Computed values

| Compound | Symmetry | System | Method | Theoretical minimum vertical band gap [eV] | measured |
|---|---|---|---|---|---|
| GeSi3 | P3m1 | - | PBEsol0 | 2.151 | - |
| Cd2SeTe | P-4m2 | - | rSCAN | 0.885 | - |
| HLuO2 | Pa-3 | - | PBE | 4.886 | - |
| SnTiO4 | F-43m | - | GW (G₀W₀@PBE) | 6.160 | - |
| Ge3Si3N8 | Imm2 | -1.5% uniaxial strain along [100] | optB86b-vdW | 2.152 | - |
| ZnCa2N2 | I4/mmm | on the lattice of Sr2ZnN2 | LDA | 0.927 | unstrained ZnCa2N2 (crystalline ZnCa2N2, I4/mmm): smallest direct gap = 1.9 eV (powder) |
| cubic zirconium oxide | Fm-3m | - | GW (G₀W₀@PBE) | 5.269 | ZrO2 (monoclinic, P21/c): smallest direct gap = 5.3 eV (electron energy loss spectroscopy) |
| β-quartz silicon dioxide | - | +1% uniaxial strain along [0001] | PBEsol | 5.604 | unstrained SiO2 (P42/mnm): optical gap = 8.75 eV (single crystal, 290 K, optical absorption threshold) |
| alpha-PbO | P4/nmm | -1% biaxial strain in the (001) plane | HSE06@PBE | 3.244 | unstrained PbO (P4/nmm): smallest direct gap = 2.84 eV (300 K, optical absorption) |
| SiC3 | Imm2 | +3% uniaxial strain along [100], other dimensions held | HSE06@PBE | 2.227 | - |
| Mg6Zn2Te7Se | Imm2 | -2.25% biaxial strain in the (001) plane | HSE06@PBE | 1.035 | - |
| AlBN2 | Cm | +1.6% biaxial strain in the (100) plane, other dimensions held | LDA | 3.242 | - |